Relaxed structures from a DFT study of interstitial Ar in InN (P63mc)

They can include metastable forms and reference structures, such as a clean host or a free molecule. Learned potentials proposed many of the starting structures, and made any amorphous part.

A periodic cell (ArIn36N36), relaxed in r2SCAN with forces of up to 0.10 eV/Å left:
73
Lattice="10.6423 0 0 5.3212 9.2165 0 0 0 11.4437" pbc="T T T"
N 3.63 2.091 2.073
N 7.012 2.092 2.073
N 10.642 2.073 2.095
N 5.323 5.021 2.074
N 8.866 5.113 2.149
N 12.419 5.112 2.147
N 7.12 8.174 2.101
N 10.643 8.192 2.146
N 14.166 8.172 2.106
In 1.912 1.101 2.731
In 8.728 1.101 2.737
In 5.323 7.001 2.748
In 5.321 1.016 2.845
In 3.545 4.094 2.843
In 7.098 4.093 2.844
In 10.642 4.09 2.825
In 8.87 7.164 2.824
In 12.415 7.162 2.823
Ar 0.002 0.001 3.888
N 5.326 1.028 5.005
N 3.556 4.096 5.003
N 7.097 4.096 5.004
N 10.648 4.115 4.996
N 8.889 7.162 4.994
N 12.405 7.16 4.993
N 1.89 1.092 5.052
N 8.757 1.093 5.057
N 5.327 7.034 5.059
In 3.599 2.077 5.747
In 10.646 2.101 5.73
In 8.869 5.121 5.682
In 12.427 5.12 5.683
In 7.144 8.17 5.729
In 10.648 8.198 5.685
In 14.149 8.168 5.731
In 7.051 2.078 5.752
In 5.326 5.064 5.754
N 8.869 5.119 7.849
N 10.64 2.049 7.886
N 3.559 2.052 7.911
N 7.079 2.053 7.914
N 5.32 5.098 7.916
N 12.411 5.118 7.85
N 7.099 8.185 7.885
N 10.641 8.184 7.852
N 14.181 8.184 7.888
In 1.776 1.022 8.553
In 5.318 1.003 8.562
In 8.862 1.021 8.554
In 3.529 4.1 8.563
In 7.109 4.101 8.565
In 10.639 4.106 8.555
In 5.319 7.16 8.55
In 8.878 7.157 8.557
In 12.402 7.157 8.559
N 1.784 1.026 10.721
N 5.328 1.006 10.716
N 8.871 1.025 10.722
N 3.538 4.107 10.717
N 7.117 4.106 10.719
N 10.648 4.112 10.714
N 5.328 7.167 10.718
N 8.887 7.162 10.717
N 12.412 7.162 10.719
In 3.569 2.058 11.357
In 7.087 2.057 11.357
In 10.649 2.061 11.389
In 5.328 5.108 11.358
In 8.879 5.123 11.426
In 12.418 5.123 11.424
In 7.11 8.187 11.394
In 10.649 8.189 11.423
In 14.19 8.187 11.397

A periodic cell (ArIn36N36), relaxed in r2SCAN with forces of up to 0.15 eV/Å left:
73
Lattice="10.6423 0 0 5.3212 9.2165 0 0 0 11.4437" pbc="T T T"
N 3.434 2.114 2.135
N 10.727 2.116 2.138
N 5.234 5.165 2.142
N 8.932 5.163 2.145
N 10.634 8.094 2.144
N 14.174 8.093 2.144
N 7.081 2.065 2.23
N 12.405 5.139 2.158
N 7.082 8.212 2.152
In 5.178 0.966 2.518
In 8.986 0.964 2.513
In 7.082 4.244 2.59
In 1.759 1.031 2.914
In 3.516 4.116 2.88
In 10.651 4.118 2.883
In 5.32 7.175 2.875
In 8.844 7.176 2.874
In 12.403 7.162 2.905
In 7.091 2.065 4.565
N 5.212 0.983 4.723
N 8.969 0.978 4.721
N 7.088 4.159 4.835
N 3.544 4.097 5.046
N 5.336 7.138 5.033
N 8.841 7.139 5.035
N 1.766 1.031 5.077
N 10.636 4.098 5.05
N 12.409 7.198 5.075
In 3.594 2.03 5.685
In 10.582 2.03 5.685
In 5.349 5.082 5.706
In 8.829 5.082 5.704
In 12.412 5.129 5.718
In 7.089 8.189 5.717
In 10.582 8.223 5.66
In 14.237 8.223 5.665
Ar 7.087 0.917 6.803
N 3.584 2.027 7.876
N 10.586 2.028 7.875
N 5.348 5.083 7.88
N 8.82 5.085 7.875
N 12.405 5.122 7.874
N 7.084 8.18 7.869
N 10.593 8.231 7.885
N 14.218 8.228 7.89
In 1.763 1.021 8.496
In 3.542 4.093 8.536
In 10.624 4.092 8.534
In 5.321 7.147 8.54
In 8.849 7.148 8.538
In 12.404 7.188 8.514
In 7.087 4.112 8.746
In 5.211 0.995 8.877
In 8.959 0.994 8.88
N 7.085 2.04 9.083
N 1.767 1.02 10.66
N 3.525 4.124 10.702
N 10.651 4.125 10.699
N 5.329 7.186 10.701
N 8.848 7.189 10.699
N 12.41 7.168 10.684
N 7.092 4.247 10.97
N 5.202 0.98 11.077
N 8.977 0.98 11.084
In 7.089 2.089 11.306
In 3.437 2.11 11.439
In 10.743 2.112 11.441
In 12.409 5.143 11.426
In 5.255 5.177 11.43
In 8.926 5.181 11.433
In 10.632 8.1 11.441
In 14.189 8.098 11.442
In 7.088 8.213 11.41

A periodic cell (ArIn36N36), relaxed in r2SCAN with forces of up to 0.12 eV/Å left:
73
Lattice="10.6423 0 0 5.3212 9.2165 0 0 0 11.4437" pbc="T T T"
In 7.118 2.02 0.011
In 8.866 5.142 0
In 12.431 5.095 0.005
Ar 6.12 8.725 1.101
N 3.527 1.991 2.171
N 7.112 2.011 2.168
N 10.7 2.028 2.19
N 5.344 5.136 2.166
N 8.872 5.136 2.171
N 12.424 5.089 2.161
N 10.613 8.143 2.168
N 14.218 8.111 2.183
In 5.328 0.984 2.833
In 8.897 0.979 2.822
In 3.565 4.066 2.802
In 7.111 4.069 2.83
In 10.643 4.077 2.836
In 12.414 7.136 2.834
In 8.897 7.13 3.028
In 1.814 1.099 3.164
In 5.267 7.064 3.153
N 7.109 8.171 3.382
N 5.364 1.002 4.998
N 8.88 1.003 4.991
N 7.124 4.047 4.997
N 3.56 4.081 4.965
N 10.679 4.079 4.996
N 12.442 7.124 4.994
N 5.242 7.075 5.334
N 9.021 7.069 5.252
N 1.805 1.128 5.352
In 7.146 8.152 5.597
In 7.125 2.017 5.719
In 3.661 2.088 5.731
In 10.585 2.078 5.729
In 5.338 4.992 5.727
In 8.901 5.02 5.722
In 12.446 5.092 5.709
In 10.739 8.193 5.724
In 14.132 8.206 5.725
N 7.122 2.006 7.893
N 3.662 2.065 7.874
N 10.571 2.058 7.878
N 5.341 4.972 7.869
N 8.881 4.997 7.88
N 12.442 5.078 7.892
N 10.731 8.203 7.882
N 14.123 8.206 7.873
N 7.122 8.151 7.979
In 1.798 1.141 8.284
In 5.21 7.048 8.289
In 9.019 7.054 8.337
In 5.361 1 8.617
In 8.872 0.991 8.632
In 7.112 4.034 8.618
In 3.562 4.06 8.644
In 10.666 4.066 8.612
In 12.43 7.121 8.611
In 7.133 8.162 10.301
N 1.801 1.113 10.48
N 5.251 7.08 10.475
N 8.942 7.11 10.581
N 5.336 0.999 10.781
N 8.904 0.984 10.799
N 3.572 4.069 10.803
N 7.112 4.071 10.78
N 10.643 4.102 10.769
N 12.398 7.139 10.77
In 3.523 1.992 11.424
In 10.697 2.054 11.407
In 5.347 5.151 11.42
In 14.199 8.114 11.403
In 10.61 8.163 11.441

A periodic cell (ArIn36N36), relaxed in r2SCAN with forces of up to 0.16 eV/Å left:
73
Lattice="10.6423 0 0 5.3212 9.2165 0 0 0 11.4437" pbc="T T T"
In 3.541 2.079 0.023
In 5.305 5.135 0.023
In 8.856 5.167 0.024
In 7.097 8.21 0.047
In 10.609 8.203 0.025
In 12.406 5.143 0.057
In 8.851 1.038 1.66
N 10.726 2.128 1.839
N 14.173 8.088 1.855
N 7.036 2.089 1.96
N 3.572 2.061 2.184
N 5.331 5.107 2.182
N 8.862 5.129 2.191
N 12.403 5.138 2.22
N 7.064 8.222 2.217
N 10.635 8.205 2.192
In 5.369 1.047 2.84
In 1.752 1.097 2.803
In 10.627 4.043 2.823
In 7.105 4.053 2.843
In 5.259 7.165 2.811
In 12.456 7.222 2.825
In 3.545 4.107 2.856
In 8.853 7.184 2.859
Ar 9.73 0.554 3.953
N 1.744 1.089 5.023
N 5.37 1.053 5.013
N 10.631 4.046 5.021
N 3.553 4.106 5.007
N 7.105 4.056 5.019
N 5.26 7.179 5.028
N 8.864 7.184 5.014
N 12.46 7.216 5.019
In 12.413 5.133 5.633
In 7.072 8.219 5.65
In 3.564 2.059 5.666
In 5.33 5.118 5.671
In 8.867 5.128 5.672
In 10.648 8.21 5.674
In 7.075 2.069 5.899
In 10.722 2.128 6.046
In 14.168 8.11 6.036
N 8.874 1.033 6.27
N 3.53 2.081 7.827
N 5.291 5.126 7.832
N 12.414 5.126 7.797
N 8.847 5.159 7.838
N 7.09 8.199 7.819
N 10.604 8.2 7.838
N 6.953 2.134 8.117
N 10.735 2.135 8.25
N 14.167 8.069 8.248
In 8.823 1.051 8.467
In 3.524 4.115 8.547
In 1.86 0.986 8.581
In 5.227 1.008 8.569
In 7.069 4.191 8.566
In 10.634 4.235 8.579
In 5.4 7.12 8.584
In 12.299 7.113 8.583
In 8.843 7.189 8.567
N 1.859 0.986 10.725
N 5.236 0.996 10.725
N 3.527 4.123 10.737
N 7.087 4.21 10.722
N 10.63 4.244 10.717
N 5.408 7.139 10.73
N 12.301 7.134 10.724
N 8.847 7.196 10.743
N 8.846 1.054 10.802
In 10.763 2.157 11.076
In 14.171 8.061 11.086
In 6.948 2.15 11.163

A periodic cell (ArIn70N70), relaxed in r2SCAN:
141
Lattice="10.6423 6.1444 -5.7219 3.5474 12.2887 5.7219 12.4161 -3.0722 5.7219" pbc="T T T"
N 8.874 5.112 -3.571
N 12.428 5.126 -3.612
N 10.636 8.194 -3.574
In 7.1 4.108 -2.869
In 10.661 4.097 -2.925
In 8.865 7.164 -2.894
In 12.394 7.161 -2.887
In 17.733 8.217 -1.115
N 15.868 7.12 -0.976
N 1.754 1.011 -0.762
N 10.667 4.113 -0.764
N 7.097 4.101 -0.676
N 14.166 4.075 -0.738
N 17.744 4.143 -0.704
N 8.887 7.163 -0.726
N 12.425 7.168 -0.717
N 10.681 10.246 -0.699
N 14.216 10.217 -0.716
N 12.409 13.302 -0.671
In 3.498 2.069 -0.101
In 10.684 2.08 -0.093
In 5.291 5.141 -0.069
In 8.913 5.128 -0.074
In 15.91 5.123 -0.067
In 14.19 2.034 -0.03
In 7.105 2.056 -0.006
In 12.42 5.126 -0.022
In 19.558 5.138 -0.048
In 10.651 8.194 -0.032
In 14.227 8.163 -0.044
In 15.988 11.22 -0.009
In 12.455 11.25 -0.005
In 14.19 14.331 -0.021
In 7.114 8.121 0.059
In 8.952 11.291 0.08
Ar 17.724 7.024 1.088
N 14.191 2.049 2.137
N 3.462 2.082 2.057
N 10.727 2.091 2.063
N 12.419 5.121 2.148
N 5.26 5.154 2.096
N 8.939 5.158 2.09
N 10.659 8.19 2.137
N 14.224 8.162 2.141
N 17.74 14.31 2.134
N 7.1 2.058 2.248
N 17.754 2.085 2.172
N 1.761 5.119 2.169
N 15.921 5.15 2.155
N 19.543 5.163 2.166
N 7.096 8.139 2.22
N 21.251 8.176 2.167
N 16.003 11.221 2.153
N 19.489 11.24 2.168
N 8.907 11.282 2.243
N 12.454 11.256 2.171
N 10.654 14.341 2.196
N 14.197 14.325 2.154
In 5.167 0.937 2.587
In 9.03 0.945 2.608
In 7.102 4.275 2.65
In 15.97 1.061 2.834
In 3.534 4.088 2.836
In 10.657 4.096 2.848
In 14.187 4.089 2.849
In 17.735 4.148 2.836
In 12.426 7.166 2.838
In 23.051 7.166 2.848
In 7.079 10.237 2.768
In 10.679 10.222 2.842
In 14.228 10.209 2.844
In 15.973 13.28 2.81
In 17.715 16.351 2.814
In 12.436 1.037 2.868
In 5.302 7.164 2.896
In 8.905 7.177 2.87
In 21.267 10.225 2.87
In 8.886 13.327 2.903
In 12.43 13.308 2.854
In 19.507 13.297 2.854
In 17.748 10.26 3.02
In 15.857 7.139 3.134
In 19.614 7.147 3.144
N 17.733 8.188 3.347
N 8.964 0.988 4.765
N 7.107 4.163 4.862
N 10.657 -2.069 5.034
N 12.397 1.024 5.034
N 15.939 1.05 4.994
N 10.634 4.08 5.017
N 14.165 4.071 5.021
N 17.732 4.121 5.011
N 8.869 7.137 5.031
N 12.388 7.154 5.011
N 3.552 10.225 4.996
N 7.078 10.212 4.957
N 10.651 10.197 4.997
N 14.21 10.215 5.012
N 21.295 10.243 5.044
N 12.425 13.308 5.047
N 15.97 13.319 4.972
N 19.545 13.351 5.024
N 5.317 7.131 5.054
N 8.872 13.311 5.087
N 23.05 13.308 5.054
N 17.752 10.406 5.206
N 15.834 7.095 5.278
N 19.647 7.103 5.293
In 17.735 8.218 5.584
In 8.86 11.205 5.623
In 12.419 11.22 5.649
In 12.426 -1.029 5.697
In 10.6 2.031 5.704
In 14.163 2.043 5.723
In 8.86 5.088 5.722
In 12.406 5.111 5.716
In 7.094 8.179 5.684
In 10.63 8.165 5.726
In 5.326 11.259 5.655
In 23.062 11.265 5.743
In 24.844 14.315 5.7
In 21.3 14.384 5.719
In 15.934 5.051 5.791
In 14.11 8.197 5.798
In 15.929 11.307 5.755
In 19.561 11.319 5.776
N 17.729 8.196 7.821
N 8.855 11.173 7.787
N 12.419 11.185 7.807
N 12.395 5.107 7.89
N 10.635 8.18 7.893
N 15.929 11.285 7.919
N 19.545 11.286 7.946
N 15.943 5.083 7.951
N 14.15 8.182 7.954
In 15.972 7.167 8.523
In 17.731 10.234 8.5
In 14.158 4.083 8.607
In 12.388 7.145 8.611
In 10.635 10.234 8.562
In 14.19 10.223 8.595

A periodic cell (ArIn70N70), relaxed in r2SCAN:
141
Lattice="10.6423 6.1444 -5.7219 3.5474 12.2887 5.7219 12.4161 -3.0722 5.7219" pbc="T T T"
N 8.867 5.049 -3.652
N 10.712 8.229 -3.656
N 12.371 5.145 -3.527
In 9.025 7.083 -3.096
In 7.082 4.087 -2.912
In 10.63 4.08 -2.852
In 12.446 7.192 -2.877
N 8.939 7.139 -0.885
N 1.779 1.038 -0.752
N 14.158 4.089 -0.79
N 7.091 4.127 -0.741
N 10.61 4.106 -0.693
N 17.737 4.095 -0.662
N 12.392 7.178 -0.715
N 15.933 7.191 -0.747
N 10.626 10.237 -0.73
N 14.164 10.217 -0.733
N 12.382 13.3 -0.723
N 15.835 13.232 -0.466
In 14.189 2.05 -0.088
In 3.553 2.051 -0.055
In 12.406 5.121 -0.063
In 15.908 5.137 -0.125
In 5.315 5.162 -0.066
In 17.704 8.212 -0.099
In 10.639 2.049 -0.047
In 7.105 2.087 -0.03
In 19.518 5.119 -0.026
In 8.846 5.16 -0.032
In 10.614 8.198 -0.023
In 14.162 8.189 -0.018
In 8.836 11.235 -0.039
In 12.405 11.258 -0.029
In 14.115 14.343 0.046
In 15.928 11.19 0.055
Ar 6.072 8.762 1.064
N 17.724 1.954 2.031
N 15.879 5.15 2.04
N 21.362 8.239 2.039
N 3.556 2.061 2.114
N 7.108 2.084 2.146
N 10.635 2.057 2.128
N 14.201 2.054 2.089
N 1.775 5.12 2.126
N 12.395 5.133 2.11
N 5.311 5.163 2.118
N 8.851 5.176 2.129
N 10.612 8.184 2.145
N 14.176 8.191 2.148
N 17.672 8.229 2.062
N 8.839 11.243 2.144
N 12.395 11.251 2.145
N 10.637 14.323 2.146
N 17.734 14.327 2.071
N 5.357 -1.002 2.219
N 19.522 5.115 2.22
N 15.936 11.233 2.21
N 19.51 11.219 2.175
N 14.15 14.335 2.205
In 17.586 4.002 2.568
In 19.524 7.34 2.593
In 19.501 13.308 2.749
In 17.728 16.371 2.742
In 8.871 1.034 2.828
In 12.425 1.037 2.772
In 15.947 1.004 2.81
In 5.326 1.061 2.818
In 3.549 4.103 2.816
In 7.087 4.143 2.82
In 10.619 4.117 2.784
In 14.148 4.093 2.791
In 12.402 7.17 2.83
In 15.955 7.162 2.816
In 23.064 7.177 2.822
In 10.621 10.23 2.847
In 21.306 10.249 2.842
In 8.864 13.306 2.826
In 15.968 13.317 2.776
In 14.157 10.226 2.865
In 17.721 10.245 2.851
In 12.392 13.29 2.862
In 8.893 7.165 2.997
In 5.243 7.087 3.114
In 7.13 10.337 3.121
N 7.09 8.19 3.322
In 19.536 5.098 4.587
N 17.652 4.033 4.726
N 19.532 7.262 4.748
N 12.442 1.032 4.934
N 10.65 4.091 4.947
N 19.49 13.298 4.932
N 10.646 -2.053 5.019
N 8.868 1.022 5.02
N 15.969 1.027 4.98
N 7.083 4.121 4.988
N 14.161 4.081 4.961
N 16.01 7.144 4.994
N 12.468 7.174 5
N 3.567 10.22 4.988
N 10.651 10.244 5.02
N 14.185 10.231 5.029
N 21.277 10.221 5.008
N 17.729 10.258 5.011
N 8.896 13.341 4.999
N 12.406 13.307 5.027
N 15.953 13.32 4.971
N 23.068 13.274 4.97
N 9.023 7.093 5.181
N 7.109 10.386 5.27
In 12.445 -0.995 5.621
In 10.686 2.061 5.603
In 15.937 5.068 5.637
In 7.116 8.175 5.557
In 21.275 14.281 5.594
In 24.834 14.297 5.626
In 14.195 2.044 5.677
In 8.889 5.066 5.732
In 12.401 5.123 5.666
In 14.24 8.178 5.694
In 17.776 8.222 5.654
In 23.04 11.242 5.702
In 12.42 11.264 5.715
In 15.953 11.284 5.673
In 19.512 11.275 5.671
In 10.716 8.205 5.753
In 5.272 11.315 5.755
In 8.934 11.323 5.779
N 12.417 5.119 7.834
N 15.96 11.27 7.847
N 19.511 11.255 7.844
N 15.968 5.065 7.857
N 10.678 8.21 7.923
N 14.231 8.185 7.869
N 17.791 8.194 7.866
N 12.427 11.269 7.889
In 14.18 4.095 8.549
In 16.008 7.137 8.537
In 12.45 7.153 8.532
In 14.204 10.236 8.549
In 17.734 10.236 8.523
In 10.664 10.248 8.6

A periodic cell (ArIn36N36), relaxed in HSE06:
73
Lattice="10.6423 0 0 5.3212 9.2165 0 0 0 11.4437" pbc="T T T"
N 3.446 2.104 2.137
N 10.718 2.105 2.137
N 5.24 5.162 2.144
N 8.926 5.161 2.145
N 10.629 8.106 2.142
N 14.179 8.106 2.142
N 12.405 5.133 2.155
N 7.084 8.203 2.154
N 7.081 2.062 2.257
In 5.18 0.965 2.568
In 8.985 0.964 2.562
In 7.082 4.245 2.612
In 1.761 1.025 2.897
In 3.516 4.112 2.876
In 10.651 4.113 2.877
In 5.319 7.174 2.872
In 8.847 7.173 2.873
In 12.404 7.159 2.882
In 7.091 2.072 4.585
N 5.22 0.986 4.753
N 8.961 0.982 4.75
N 7.088 4.161 4.851
N 3.544 4.097 5.041
N 10.636 4.097 5.042
N 5.337 7.142 5.031
N 8.842 7.142 5.033
N 1.768 1.029 5.058
N 12.41 7.19 5.05
In 3.586 2.031 5.683
In 10.592 2.031 5.683
In 5.343 5.086 5.708
In 8.835 5.085 5.705
In 12.411 5.13 5.716
In 7.089 8.193 5.717
In 10.59 8.21 5.662
In 14.231 8.209 5.665
Ar 7.09 0.898 6.8
N 3.574 2.033 7.876
N 10.594 2.032 7.876
N 5.343 5.09 7.882
N 8.825 5.091 7.877
N 12.404 5.127 7.874
N 7.084 8.186 7.871
N 10.598 8.227 7.887
N 14.213 8.224 7.893
In 1.763 1.024 8.517
In 3.541 4.095 8.542
In 10.625 4.095 8.541
In 5.317 7.153 8.544
In 8.851 7.154 8.542
In 12.404 7.19 8.533
In 7.085 4.121 8.736
In 5.215 1.005 8.848
In 8.955 1.004 8.852
N 7.083 2.05 9.057
N 1.767 1.022 10.681
N 3.527 4.119 10.709
N 10.65 4.12 10.707
N 5.327 7.184 10.706
N 8.849 7.185 10.704
N 12.409 7.17 10.705
N 5.206 0.981 11.024
N 8.972 0.982 11.031
N 7.091 4.24 10.95
In 7.087 2.082 11.275
In 3.452 2.1 11.441
In 10.727 2.102 11.441
In 12.41 5.139 11.423
In 5.262 5.174 11.431
In 8.916 5.176 11.432
In 10.625 8.118 11.438
In 14.193 8.116 11.439
In 7.088 8.208 11.413

A periodic cell (ArIn36N36), relaxed in DD-RSH-CAM:
73
Lattice="10.6423 0 0 5.3212 9.2165 0 0 0 11.4437" pbc="T T T"
N 3.445 2.103 2.137
N 10.718 2.104 2.138
N 5.239 5.163 2.143
N 8.926 5.162 2.144
N 10.629 8.105 2.142
N 14.179 8.105 2.142
N 12.405 5.132 2.156
N 7.084 8.203 2.154
N 7.081 2.062 2.258
In 5.18 0.965 2.564
In 8.984 0.964 2.558
In 7.082 4.244 2.609
In 1.76 1.025 2.897
In 3.517 4.112 2.875
In 10.65 4.113 2.876
In 5.319 7.173 2.872
In 8.847 7.173 2.873
In 12.404 7.159 2.881
In 7.091 2.072 4.583
N 8.96 0.982 4.748
N 5.221 0.986 4.75
N 7.089 4.163 4.847
N 3.545 4.097 5.041
N 10.636 4.097 5.043
N 5.337 7.142 5.032
N 8.843 7.143 5.034
N 1.768 1.03 5.059
N 12.41 7.191 5.051
In 3.586 2.031 5.682
In 10.591 2.03 5.681
In 5.343 5.085 5.707
In 8.835 5.085 5.704
In 12.411 5.13 5.716
In 7.089 8.193 5.716
In 10.591 8.211 5.66
In 14.23 8.21 5.663
Ar 7.091 0.9 6.8
N 3.575 2.032 7.876
N 10.592 2.031 7.876
N 5.343 5.09 7.883
N 8.825 5.091 7.878
N 12.404 5.126 7.874
N 7.083 8.186 7.871
N 10.599 8.229 7.887
N 14.211 8.226 7.894
In 1.763 1.024 8.515
In 3.541 4.095 8.541
In 10.625 4.095 8.54
In 5.316 7.154 8.543
In 8.852 7.155 8.54
In 12.404 7.189 8.533
In 7.085 4.121 8.739
In 5.216 1.005 8.85
In 8.953 1.004 8.855
N 7.083 2.049 9.06
N 1.767 1.022 10.68
N 3.527 4.119 10.709
N 10.65 4.12 10.707
N 5.327 7.185 10.706
N 8.849 7.186 10.704
N 12.409 7.169 10.705
N 5.207 0.981 11.03
N 8.971 0.982 11.037
N 7.091 4.239 10.955
In 7.087 2.082 11.275
In 3.451 2.1 11.441
In 10.728 2.102 11.442
In 12.41 5.138 11.423
In 5.261 5.175 11.431
In 8.917 5.177 11.432
In 10.625 8.117 11.439
In 14.193 8.115 11.439
In 7.088 8.208 11.412
